Calculated properties

CuAu-type In₀.₅Ga₀.₅P
functional: DFT (r2SCAN)
electron effective mass: 0.12 m_e
measured: In0.5Ga0.5P (alloy, F-43m): electron mass = 0.092 m_e (film, optically detected cyclotron resonance)

CuMgInTe₃ [C222₁]
functional: DFT (r2SCAN)
electronic permittivity: 8.59
lowest optical vibration at Γ: 45 cm⁻¹
highest vibration at Γ, with the longitudinal shift: 292 cm⁻¹

Ge4Te3Se [R3m]
functional: DFT (r2SCAN)
electron-phonon coupling λ with 0.1 holes per atom in r2SCAN: 0.51
logarithmic mean energy of the phonons that couple with 0.1 holes per atom in r2SCAN: 8.7 meV
superconducting temperature by anisotropic theory with 0.1 holes per atom in r2SCAN: 1.1 K
superconducting temperature with 0.1 holes per atom in r2SCAN: 1.2 K

EuLu₂O₄ [Pnma]
functional: DFT (r2SCAN)
lowest optical vibration at Γ: 55 cm⁻¹

MgSnN2 [Pna21]
functional: hybrid DFT (HSE06)
computed band gap: 2.32 eV
measured: MgSnN2 (alloy, Fm-3m): band gap = 2.3 eV

Ti₂CuGe₄ [Cmcm]
functional: phonons alone in r2SCAN, at 300 K
mean free path of electrons at 300 K: 7.2 nm

Ba₂Zn₂Sb₂O [P6₃/mmc]
functional: DFT (r2SCAN)
magnetic moment: 0.00 μB/atom

Mo5Ge3 [I4/mcm], (100) surface
functional: DFT (PBEsol)
work function: 4.14 eV

SrReN₃ [P2₁/c]
functional: r2SCAN+rVV10
formation energy: -0.69 eV/atom

TiW₃P₄ [P6̄m2]
functional: DFT (r2SCAN)
formation energy: -0.67 eV/atom

zinc-blende BePo [F4̄3m]
functional: DFT (r2SCAN)
remark: without LO-TO splitting
highest zone-center phonon: 424 cm-1

Ca3AuN [Pm-3m]
functional: DFT (r2SCAN)
remark: the magnetic order is undecided
largest atomic moment: 0.05 μB
magnetisation: 0.04 T
size of the spin polarisation at Fermi level: 1 %

Ag₂HgGeTe₄ [I4̄], (001) facet
functional: DFT (r2SCAN)
surface energy: 0.26 J/m2

ZnGaON [Pmc2₁]
functional: hybrid DFT (HSE06)
computed least direct gap: 1.81 eV
computed band gap with spin-orbit coupling: 1.77 eV
density: 5.83 g/cm³
energy above competing phases: 77 meV/atom

Sc₄In₂O₉ [P3̄c1]
functional: evGW0
computed band gap: 6.14 eV

LaPtI [P3̄m1]
functional: DFT (r2SCAN)
shear modulus: 8 GPa
Young's modulus: 20 GPa

Ta₄N₅ [I4/m]
functional: DFT (r2SCAN)
volume: 11.2 Å³/atom

weberite-type La₃TaO₇
functional: r2SCANh, of the electrons alone, at long wavelengths
birefringence: 0.022
refractive index: 2.063

CuMg₂GaS₄ [I4̄2m], (110) facet
functional: DFT (r2SCAN)
surface energy: 0.61 J/m2

CaMgO₂ [R3̄m]
functional: DFT (r2SCAN)
density: 3.48 g/cm³
energy above competing phases: 93 meV/atom
cohesive energy: 5.37 eV/atom

CaB₂C₆ [Amm2]
functional: r2SCAN+rVV10
computed least direct gap: 0.75 eV

Cu2MgGeTe4 [I-42m], temperature: 300
functional: Boltzmann equation in PET-MAD, on a structure that the potential relaxed and DFT didn't
share of the lattice thermal conductivity that is tunnelling between modes at 300 K by the Boltzmann equation in a learned potential: 0.90 %
share of the heat-carrying phonons' scattering that is by four-phonon collisions at 300 K by the Boltzmann equation in a learned potential: 15.8 %
free path beyond which half of the heat is carried at 300 K by the Boltzmann equation in a learned potential: 142.4 nm
lattice thermal conductivity along a at 300 K by the Boltzmann equation in a learned potential: 8.12 W/(m K)
lattice thermal conductivity along b at 300 K by the Boltzmann equation in a learned potential: 8.12 W/(m K)
lattice thermal conductivity along c at 300 K by the Boltzmann equation in a learned potential: 7.40 W/(m K)

Sr₂Al₂O₅ [Ima2]
functional: the Bethe-Salpeter equation (on r2SCAN's bands)
binding energy of the lowest singlet exciton by the Bethe-Salpeter equation: 0.440 eV
separation of the lowest singlet from the first that isn't dark: 419 meV
height of the first bright exciton above the lowest singlet: 419 meV

Hf4C3N [R-3m]
functional: the Boltzmann equation for a metal (on r2SCAN's electron-phonon coupling, with PBEsol's spin-orbit correction)
mean free path of electrons at 300 K in r2SCAN, with any correction for spin-orbit coupling: 16.1 nm
phonon-limited resistivity at 300 K: 13.52 μΩ cm
resistivity at 300 K of a square wire 8 nm wide in r2SCAN, with any correction for spin-orbit coupling: 32.4 μΩ cm
Drude lifetime of the electrons at 300 K in r2SCAN, with any correction for spin-orbit coupling: 16.6 fs
ratio of the highest to the lowest resistivity by direction in r2SCAN, with any correction for spin-orbit coupling: 1.95
phonon-limited resistivity at 300 K along the best direction in r2SCAN, with any correction for spin-orbit coupling: 11.33 μΩ cm

sphalerite-type CdTe, temperature: 300
functional: r2SCAN+rVV10
lattice thermal conductivity along c at 300 K by the Boltzmann equation in r2SCAN: 5.41 W/(m K)
rise in the lattice thermal conductivity in r2SCAN with dispersion forces at 300 K with one isotope of each element: 2.27 %
measured: thermal conductivity = 0.06 W/(cm K) (zincblende)

Ga4GeSb2Te [I-4], temperature: 300, grain: 20
functional: Boltzmann equation in the hybrid HSE06
mean lattice thermal conductivity at 300 K by the Boltzmann equation in HSE06: 12.81 W/(m K)
lattice thermal conductivity in its worst direction at 300 K by the Boltzmann equation in HSE06: 11.31 W/(m K)
ratio of the best direction's lattice thermal conductivity to the worst's at 300 K by the Boltzmann equation in HSE06: 1.20
mean width of the phonons, as a share of their frequency, at 300 K by the Boltzmann equation in HSE06: 0.72 %
share of the lattice thermal conductivity that is tunnelling between modes at 300 K by the Boltzmann equation in HSE06: 0.65 %
mean lattice thermal conductivity in HSE06 at 300 K in grains of 20 nm: 2.68 W/(m K)

Sc₂MgO [R3̄m]
functional: anisotropic Eliashberg theory in r2SCAN
superconducting temperature by anisotropic Eliashberg theory in r2SCAN: 1.0 K

PtVO₄ [I4₁md]
functional: hybrid DFT (HSE06)
remark: without scattering by spins
lattice thermal conductivity along a at 300 K by the Boltzmann equation in HSE06: 18.72 W/(m K)
lattice thermal conductivity along b at 300 K by the Boltzmann equation in HSE06: 18.72 W/(m K)
lattice thermal conductivity along c at 300 K by the Boltzmann equation in HSE06: 28.15 W/(m K)
mean lattice thermal conductivity with one isotope of each element at 300 K by the Boltzmann equation in HSE06: 21.92 W/(m K)
lattice thermal conductivity in its best direction at 300 K by the Boltzmann equation in HSE06: 28.15 W/(m K)

Mg2SeS [P-4m2]
functional: DFT (r2SCAN)
volume: 24.4 Å³/atom

Y₂GaS [Cmcm]
functional: hybrid DFT (HSE06)
density: 5.18 g/cm³
energy above competing phases: 0 meV/atom

SnV₂O₆ [C2/m]
functional: r2SCAN+U
magnetic moment: 0.00 μB/atom

Ho₂FeAl₃ [R3̄m], (202̄5) facet
functional: r2SCAN+rVV10
work function: 3.46 eV